Computed values

## AgMoS₄Ta (Pmma)
r²SCAN+rVV10 results
volume: 19.7 Å³/atom

## AgO₄V (C2/c)
DFT-r2SCAN results
volume: 15.4 Å³/atom

## CsLaSi₄ (P3̄m1)
DFT-r2SCAN results
volume: 25.7 Å³/atom

## InAlO3 (C2/m)
DFT-PBEsol results
volume: 11.8 Å³/atom

## BS₂Ta₂ (R3̄m)
DFT-PBEsol results
volume: 16.0 Å³/atom

## C₁₁F₂₄Ge (Pc), non-spin-polarized
rev-vdW-DF2 results
volume: 13.9 Å³/atom

## Nd6Mg23 (Fm-3m)
DFT-r2SCAN results
volume: 25.8 Å³/atom

## BiC₁₂Ti₁₃ (P3m1)
DFT-PBEsol results
volume: 10.7 Å³/atom

## O₇S₂Si₄ (P1)
DFT-r2SCAN results
volume: 16.5 Å³/atom

## BaGaLiMgN₄Si (I4̄)
DFT-r2SCAN results
volume: 12.6 Å³/atom

## BaLiMgO₁₂P₂STl (P3̄)
r²SCAN+rVV10 results
volume: 12.4 Å³/atom

## Al₂CsN₃Ti₄ (P3̄), non-spin-polarized
r²SCAN+rVV10 results
volume: 21.3 Å³/atom

## Ca₄LaPd₃ (I4/mcm)
DFT-r2SCAN results
volume: 26.7 Å³/atom

## NiO₂Sr (R3̄)
HSEsol results
volume: 15.3 Å³/atom
expt.: NiO2Sr (Cmcm): volume 14.34 Å³/atom (diffraction)

## TlSrPb3V3O12 (P-1)
DFT-r2SCAN results
volume: 17.0 Å³/atom

## Cs₂Ge₅La₆Se₇ (P1)
DFT-r2SCAN results
volume: 33.0 Å³/atom

## Bi₃K₄O₁₂Sb (R3)
DFT-r2SCAN results
volume: 16.3 Å³/atom

## Mn₃NiO₈Zn (R3̄m)
r²SCAN+U results
volume: 10.9 Å³/atom

## Hf₂N₄NbRb (P6₃mc)
DFT-r2SCAN results
volume: 13.3 Å³/atom

## LaO₃₂Rb₃₁SrTi₇ (P1)
r²SCANh results
volume: 21.8 Å³/atom

## AlB₆Co₁₂Mg₂Ni₈ (F4̄3m)
DFT-r2SCAN results
volume: 9.9 Å³/atom

## AlGeSe (P3̄m1)
HSE06+D3 results
volume: 23.3 Å³/atom

## AgAl₂₄O₃₆ (P2/m)
DFT-r2SCAN results
volume: 10.9 Å³/atom

## Ba₇Br₄₈Ca₁₆Cd (P31m)
r²SCAN0 results
volume: 36.7 Å³/atom

## Li₂NiSb₂Zn (I4̄2d)
DFT-r2SCAN results
volume: 18.4 Å³/atom

## AlBiF₆ (R3̄)
DFT-r2SCAN results
volume: 10.9 Å³/atom

## silicon disulfide (SiS₂) (C2/c)
DFT-r2SCAN results
volume: 28.2 Å³/atom
expt.: SiS2 (I-42d): volume 21.34 Å³/atom (diffraction)

## CsTa8Si2Te8 (P422)
r²SCAN+rVV10 results
volume: 27.3 Å³/atom

## BaCdO₂ (P4̄m2)
r²SCAN+U results
volume: 18.0 Å³/atom
expt.: BaCdO2 (Pnma): volume 16.86 Å³/atom (diffraction)

## Hf₃N₆V₂ (R3̄m)
DFT-PBEsol results
volume: 11.1 Å³/atom

## Co₃NbSi₃Ta₂ (Imm2)
DFT-r2SCAN results
volume: 14.6 Å³/atom

## As₂CdMg₂ (P4̄m2), non-spin-polarized
DFT-r2SCAN results
volume: 24.4 Å³/atom